Benchmark for Ca3Be2TiSi2As6O20 (P-3c1)

Volume
- calculated, DFT (r2SCAN): 13.5 Å³/atom
- expt.: 13.45 Å³/atom (diffraction)